Within PBEsol, rock-salt CrN (Fm-3m) (remark: not the ground state) is found to have a mean Fermi speed of 2.399 10⁵ m/s, a DOS spin polarization near EF of 59.62 % and a largest local magnetic moment (spin contribution) of 1.868 μB. Experimentally, it has an ordered moment of 2.4 μB (for Cr, in the orthorhombic phase below the Néel point, by neutron diffraction).